{"formula": "zinc-blende SiSn", "xc": "r²SCAN", "E − E(Cm) [meV/atom]": 19.60}
{"formula": "Ge5 Si3", "sg": "Pmm2, no. 25", "xc": "LDA", "formation enthalpy [eV per atom]": 0.02}
{"formula": "Hf2 S6 Ti1", "case": "nanosheet, biaxial strain ε∥ = +0.75%", "xc": "PBE", "conduction band minimum below the vacuum level [eV]": 5.81}
{"formula": "pyrochlore Y2Ge2O7", "sg": "Fd-3m", "xc": "r²SCAN", "volume per atom [Å³ per atom]": 11.1, "experiment": "Y2Ge2O7 (P43212): volume 13.01 Å³/atom (295 K, diffraction)"}
{"formula": "Al6 La1", "sg": "P4/nbm, no. 125", "xc": "PBE+D3(BJ)", "remark": "doubtful: it includes the strain energy of another functional's geometry", "formation enthalpy [eV per atom]": -0.18}
{"formula": "Al4 S1 Se1 Te2", "sg": "P3m1, no. 156", "xc": "PBE+D3(BJ)", "me* [m₀]": 0.44}
{"formula": "C3 Ge2 Si3", "sg": "Cmm2, no. 35", "case": "(001) plane strained biaxially by +1.5%, remaining dimensions unchanged", "xc": "PBE", "energy difference ΔE with respect to the unstrained lattice [meV/atom]": 6.193, "direction-averaged in-plane stress σip (positive for tension) [GPa]": 4.817}
{"formula": "Al1 In1 O3", "sg": "R-3c, no. 167", "xc": "SevenNet-l3i5 (machine-learned potential)", "GH [GPa]": 60.89, "isotropic Young's modulus in the Voigt–Reuss–Hill (VRH) scheme [GPa]": 163.3, "elastic tensor component C11 [GPa]": 290.0, "elastic tensor component C12 [GPa]": 224.1, "elastic tensor component C13 [GPa]": 69.58, "elastic tensor component C33 [GPa]": 270.8}
{"formula": "Al2 La1 O6 Y1", "sg": "Imm2, no. 44", "xc": "PBEsol", "volume per atom [Å³ per atom]": 10.5}
{"formula": "InBN2", "sg": "P-6m2", "xc": "rev-vdW-DF2", "frequency of the lowest Γ-point optical mode (negative values denote imaginary frequencies) [cm⁻¹]": -279.7}
{"formula": "CdInTeSe", "sg": "P4/mmm", "xc": "PBEsol", "mean density of states in a window of roughly ±0.2 eV centred on EF [states/eV per atom]": 0.219, "mean Fermi velocity ⟨vF⟩ [10⁵ m/s]": 11.66}
{"formula": "Bi1 Sb1 Se2 Te1", "sg": "R3m, no. 160", "xc": "PBE+D3(BJ)", "volume per atom [Å³ per atom]": 28.9}
{"formula": "Nb2W5", "sg": "C2/m", "case": "-1% uniaxial strain along [100]", "xc": "PBEsol", "lattice constant a [Å]": 9.445, "length of lattice vector b [Å]": 4.517, "c lattice constant [Å]": 5.291, "density [g/cm3]": 16.34, "⟨dNN⟩ [Å]": 2.722, "shortest bond length from Nb to its first coordination sphere [Å]": 2.730}
{"formula": "Ge1 Na2 O3", "sg": "Cmc21, no. 36", "case": "(001) biaxial strain, ε = +3%", "xc": "PBEsol", "orientationally averaged effective hole mass (harmonic average) [m₀]": 3.263, "energy difference ΔE with respect to the unstrained lattice [meV/atom]": 8.485, "direction-averaged in-plane stress σip (positive for tension) [GPa]": 3.114}
{"formula": "Br1 Cl4 Li5", "sg": "I4/mmm, no. 139", "case": "under 16 GPa", "xc": "LDA (VWN)", "orientationally averaged effective hole mass (harmonic average) [m₀]": 0.707}
{"formula": "Al1 B1 N2", "sg": "Cm, no. 8", "xc": "HSE06@PBE", "computed bandgap [eV]": 3.70}